As measured, unstrained Li2O (antifluorite, Fm-3m) has a highest zone-centre phonon of 520 cm⁻¹ (powder, Raman spectroscopy).
Task: estimate the DFT-PBEsol result for lithia [Pnma, No. 62] (+1% axial strain in the [010] direction) (remark: without LO-TO splitting).
Answer: highest phonon wavenumber at q = 0 (without LO–TO splitting) 663 cm^-1

Q: What does DFT-r2SCAN give for CNTaZr [R3m, No. 160]?
A: The calculated energy gap is 0.00 eV.

Q: What does DFT (LDA) give for Al5Cu [P4/mmm, No. 123]?
A: The mean atomic volume is 14.8 A^3/atom.

Task: estimate the DFT-r2SCAN result for Br3ClKOV [P1, No. 1] (remark: doubtful).
Answer: mean high-frequency relative permittivity 4.039 and mean long-wavelength refractive index 2.010

Task: estimate the r2SCAN+rVV10 result for Ge2NiPd2Ru [P-4m2, No. 115].
Answer: ΔH_f -0.30 eV per atom

Q: What does DFT-PBEsol give for InKP2S6 [Imm2, No. 44] (remark: doubtful)?
A: The directional harmonic mean hole mass ⟨1/m_h*⟩⁻¹ is 0.773 m_0.

In the lab, unstrained AgAlO2 (Pna21) shows a band gap of 2.8 eV (powder).
Task: estimate the r2SCAN+D4 result for β-silver aluminum oxide (shear strain of +3.6% between the [001] and [010] directions).
Answer: calculated energy gap 1.26 eV

Task: estimate the DFT-r2SCAN result for CrFe4 [I4/mmm] (remark: doubtful).
Answer: ρ_calc 7.708 g cm⁻³, ⟨d_NN⟩ 2.482 Å, unit cell dimension a 2.884 Å, unit-cell parameter c 14.27 Å and mean Cr-site bond distance (CN = 8) 2.501 Å

Q: What does DFT-HSE06 give for Cs2SnSb2 [Ibam]?
A: The calculated energy gap is 1.26 eV.

Q: What does r2SCAN+SOC give for TiAuSi2 [P4/mmm]?
A: The mean atomic volume is 14.9 A^3/atom.

Q: What does SOGGA give for Hg3Mg3Se7Zn [R3, No. 146] (remark: doubtful: it includes the strain energy of another functional's geometry)?
A: The Hg3Zn4Se7–Hg3Mg4Se7 mixing energy (R3 endmembers as reference) is 1.692 meV per atom.

Q: What does DFT-PBEsol give for Ga3Ge4Pt4Ti [P-43m, No. 215] (remark: without LO-TO splitting)?
A: The highest phonon wavenumber at q = 0 (without LO–TO splitting) is 271 cm^-1.

Task: estimate the DFT-PBEsol result for Cl4CuLi3 [R3m, No. 160].
Answer: K_0 32 GPa

Q: What does DFT-PBEsol give for ordered Sn0.5Ge0.5S0.5Se0.5 [Pmmn, No. 59] (under 0.5 GPa pressure) (remark: without LO-TO splitting)?
A: The highest phonon wavenumber at q = 0 (without LO–TO splitting) is 184 cm^-1.

Q: What does DFT-PBEsol give for AgBaPdSr [Amm2, No. 38] (-1% equibiaxial strain in (001))?
A: The mean atomic volume is 29.4 A^3/atom.

Task: estimate the AM05 result for GeLi2S2Se2Sr [C2, No. 5].
Answer: ΔH_f -1.21 eV per atom

Task: estimate the DFT-r2SCAN result for Lu5YO9 [P3m1] (on the lattice of La5YO9).
Answer: ⟨d_NN⟩ 2.366 Å and mean first-shell distance at the Lu site 2.463 Å

Task: estimate the DFT-PBEsol result for Ca2AgIn [P4/mmm] (remark: doubtful).
Answer: Fermi velocity averaged over the Fermi surface 5.566 10⁵ m/s

Q: What does DFT-r2SCAN give for Al2As2BiIn [P3m1, No. 156]?
A: The ρ_calc is 5.286 g cm⁻³, the ⟨d_NN⟩ is 2.524 Å, the unit cell dimension a is 4.276 Å, the unit-cell parameter c is 10.46 Å and the mean Bi-site bond distance (CN = 4) is 2.728 Å.

Q: What does r2SCAN+D3(BJ) give for ordered GaTe0.75Se0.25 [P3m1, No. 156] (under 1.5 GPa pressure)?
A: The relative volume variation is -4.886 %.

Experimentally, unstrained CeCuGe (P63/mmc) has a volume of 20.97 Å³/atom (diffraction).
Q: What does PET-OMat-S (machine-learned potential) give for CeCuGe [P6_3/mmc, No. 194] (-0.8% equibiaxial strain in (0001))?
A: The mean atomic volume is 20.5 A^3/atom.

Task: estimate the DFT-r2SCAN result for BaHfAs2 [P63/mmc].
Answer: mean density of states in a window of roughly ±0.2 eV centred on E_F 0.142 states/eV per atom

Task: estimate the GW (G₀W₀@r2SCAN) result for ordered Rb0.5Na0.5Br [R-3m, No. 166].
Answer: calculated energy gap 6.87 eV

Q: What does r2SCAN+rVV10 give for B4NP3 [P3m1, No. 156]?
A: The average electron effective mass is 0.28 m_0.